{"formula": "MgPb2S3", "sg": "Immm", "xc": "MACE-MPA-0 (machine-learned potential)", "cell volume per atom [Å³ per atom]": 24.1}
{"formula": "SrCaZnAs2", "sg": "Cmc21", "xc": "PET-MAD-S 1.6 (machine-learned potential)", "cell volume per atom [Å³ per atom]": 25.0}
{"formula": "SrYAuS3", "sg": "P21/m", "xc": "DFT (PBEsol)", "cell volume per atom [Å³ per atom]": 22.6}
{"formula": "ordered Cd0.25Hg0.75Se0.25S0.75", "sg": "R3m", "xc": "PET-MAD-S 1.6 (machine-learned potential)", "cell volume per atom [Å³ per atom]": 26.8}
{"formula": "ordered Ga0.6Al0.4P0.8Sb0.2", "sg": "Cm", "xc": "DFT (PBEsol)", "cell volume per atom [Å³ per atom]": 21.8}
{"formula": "Sr2AsPF2", "sg": "Pm", "xc": "DFT (PBEsol)", "remark": "doubtful: it relaxed to a cell whose proportions differ from the given one's by over 8%", "cell volume per atom [Å³ per atom]": 19.4}
{"formula": "LaRhNP", "sg": "P4/nmm", "xc": "DFT (PBEsol)", "cell volume per atom [Å³ per atom]": 15.5}
{"formula": "TiTaSnTe6", "sg": "P1", "xc": "rVV10", "cell volume per atom [Å³ per atom]": 30.6}
{"formula": "LaYCu2Si2", "sg": "P-3m1", "xc": "PET-OMat-S (machine-learned potential)", "cell volume per atom [Å³ per atom]": 19.9}
{"formula": "rock-salt MgO", "experiment": "volume = 9.34 Å³/atom (300 K, diffraction)", "xc": "DFT (PBEsol)", "cell volume per atom [Å³ per atom]": 9.3}
{"formula": "BaCu2O2", "sg": "I41/amd", "experiment": "volume = 16.48 Å³/atom (diffraction)", "xc": "AM05", "cell volume per atom [Å³ per atom]": 16.2}
{"formula": "ordered Ba0.75Ca0.25", "sg": "P-6m2", "xc": "CHGNet 0.3.0 (machine-learned potential)", "cell volume per atom [Å³ per atom]": 58.4}